First-principles data

When C8HfTiY2 in Pmmm, #47 (superlattice with a 1 + 1 repeat) is calculated with PBEsol, the density ρ is 7.134 g/cm^3, the average nearest-neighbor distance ⟨dNN⟩ is 1.867 Å, the lattice parameter a is 3.525 Å, the unit cell dimension b is 5.403 Å, the unit-cell parameter c is 6.113 Å and the avg. distance from Hf to its 12 NNs is 2.357 Å.
We ran PBE+D3(BJ) on an isolated sheet of GaIn2Se4 (2L, parallel orientation, Se eclipsing Se) (remark: doubtful) and found that its vacuum work function is 4.1 eV.
We ran r2SCAN on CHfNTi in P4/mmm, #123 and found that its formation energy from the elements is -1.5 eV atom⁻¹.
We ran PBEsol+D3(BJ) on an isolated sheet of GaSe (double layer, interlayer rotation 180°, Se–Se eclipsed across the interface) and found that its E_vac − E_CBM is 4.0 eV.
When vacancy-ordered double perovskite Cl6Cs2W is calculated with PBEsol (remark: doubtful), the DOS within ~0.4 eV of EF is 0.791 states/eV per atom.
When AlC2GaTi4 in P-6m2, #187 (superlattice with a 1 + 1 repeat) is calculated with SCAN, the DOS within ~0.4 eV of EF is 0.347 states/eV per atom.
We ran HSE06@PBE on a sheet of WSe2 (two layers, turned 180°, Se over a hollow) and found that its calculated direct band gap is 2.299 eV.
We ran PW91 on C4HfNbSi2 in P3m1, #156 (superlattice with a 1 + 1 repeat) and found that its DOS within ~0.4 eV of EF is 0.298 states/eV per atom.
When cubic perovskite BaGeO3 is calculated with MACE-MPA-0 (machine-learned potential), the V/N is 13 Å³/atom.
When Ge2ScV in Pmn21, #31 is calculated with PET-OMAD-S (machine-learned potential), the V/N is 16 Å³/atom.
When ClLaTe in Pnma, #62 is calculated with PBE, the formation energy from the elements is -2.0 eV atom⁻¹.
When WCo2Al in P4/mmm is calculated with PBE, the V/N is 13 Å³/atom.
When CNZr2 in C2/m, #12 is calculated with r2SCAN+rVV10, the DOS within ~0.4 eV of EF is 0.242 states/eV per atom.
We ran PBEsol on CuRbS2 in Cmcm, #63 and found that its formation energy from the elements is -0.6 eV atom⁻¹.
When HfO3Pb in P4mm, #99 is calculated with WC, the conduction-band effective mass is 0.31 mₑ.
We ran r2SCAN on an isolated sheet of Sb2Te3 (bilayer, parallel stacking, Te over Sb) and found that its calculated VBM–CBM gap is 0.6 eV.
We ran PBE on CrS4V in P2221, #17 (superlattice with a 2 + 2 repeat) and found that its V/N is 25 Å³/atom.
When Ag2CoMnO4 in P-6m2, #187 (superlattice with a 2 + 2 repeat) is calculated with PBEsol, the density ρ is 7.445 g/cm^3, the average nearest-neighbor distance ⟨dNN⟩ is 1.972 Å, the lattice parameter a is 2.834 Å, the unit-cell parameter c is 25.24 Å, the avg. distance from Co to its 6 NNs is 1.892 Å and the avg. distance from Mn to its 6 NNs is 1.927 Å.
When fcc Ir in Fm-3m is calculated with LDA, the DOS within ~0.4 eV of EF is 0.932 states/eV per atom, the free-carrier plasma energy averaged over all directions is 10.80 eV and the bulk resistivity × MFP, directional mean is 3.646 10⁻¹⁶ Ω m². When Ir (Fm-3m) is measured, the product of resistivity and mean free path is 3.8 10⁻¹⁶ Ω m² (film, 295 K, by Fuchs' model, Fuchs-Sondheimer fit of resistivity against thickness).
We ran LDA on FeRuScTa in P4mm, #99 and found that its DOS within ~0.4 eV of EF is 0.458 states/eV per atom.
We ran PBE0@PBE on AlGa2P3 in P3m1, #156 and found that its calculated VBM–CBM gap is 2.9 eV.
We ran r2SCAN on H8Hf2SnZr in R-3m, #166 (superlattice with a 1 + 1 repeat) and found that its DOS within ~0.4 eV of EF is 0.246 states/eV per atom.
When AsGePPb in Cm, #8 is calculated with PBEsol, the density ρ is 7.371 g/cm^3, the average nearest-neighbor distance ⟨dNN⟩ is 2.573 Å, the lattice parameter a is 6.999 Å, the unit cell dimension b is 3.770 Å, the unit-cell parameter c is 7.190 Å and the angle β between the conventional lattice vectors a and c is 113.7 degrees.
We ran revTPSS on FeCoPtNi in Pmmm (remark: doubtful: it includes the strain energy of another functional's geometry) and found that its formation energy from the elements is -0.2 eV atom⁻¹.